Computed values

Compound, Space group, System, Theory, Remark, Volume [Å³ per atom], lab value
Sr₄Mg₃NiF₁₆, Cm, -, PBE+U, -, 14, -
Sb₄SSe₂Te₃, Cm, -, PBE+D3(BJ), -, 28, -
AgBr, F4̄3m, -, GFN1-xTB (tight binding), -, 32, AgBr (Fm-3m): volume = 24.07 Å³/atom (diffraction)
ScYAl₂O₆, P3̄m1, +0.8% biaxial strain in the (11-20) plane, SevenNet-l3i5 (machine-learned potential), -, 11, -
ZrNb₂Mo₃Co₇, R3m, -, r2SCAN, doubtful, 14, -
In3AlO6, R3, -, r2SCAN, -, 12, -
Lu3La3Ga2O10, Fmm2, -, PBEsol, -, 14, -
In₄Te₂SeS, P3m1, -2% biaxial strain in the (0001) plane, LDA, -, 30, -
SnPb3S4, Cmmm, at 4 GPa, CHGNet 0.3.0 (machine-learned potential), -, 24, -
CdHg2Se3, P3m1, -, PBE, -, 31, -
PtNi₃Ge₂Si₂, Pm, +3% uniaxial strain along [001], LDA, -, 13, -
FeSe, P4/nmm, -, rev-vdW-DF2, doubtful, 18, "volume = 19.65 Å³/atom (293 K, diffraction)"
SnSi₂Ge₃, P3m1, -, SevenNet-l3i5 (machine-learned potential), -, 24, -
Ba₂ScNbO₆, P4/mmm, -, SevenNet-l3i5 (machine-learned potential), -, 15, -
Ru2IrNi, Pmm2, +1% uniaxial strain along [100], PBE, -, 13, -
Cu₂YGaS₄, I4̄, -, SevenNet-l3i5 (machine-learned potential), -, 21, -
Zn₃S₂Se, P3m1, -, PBEsol, -, 20, -
In₂B₃N₅, Imm2, -, PBE+D3, -, 9, -
In₂PN, R3m, -, r2SCAN, -, 20, -
GeBiSbSe₄, I4̄m2, at 3 GPa, r2SCAN, -, 26, -
GaAlNP, P3m1, -1.2% uniaxial strain along [11-20], PBE, -, 16, -
GeSi6C, Cm, -, PET-OMat-S (machine-learned potential), -, 18, -
BiInO₂Te, I4mm, -, LDA, -, 18, -
InAu7O4, C2/m, -, MACE-MPA-0 (machine-learned potential), doubtful: it relaxed to a cell whose proportions differ from the given one's by over 8%, 19, -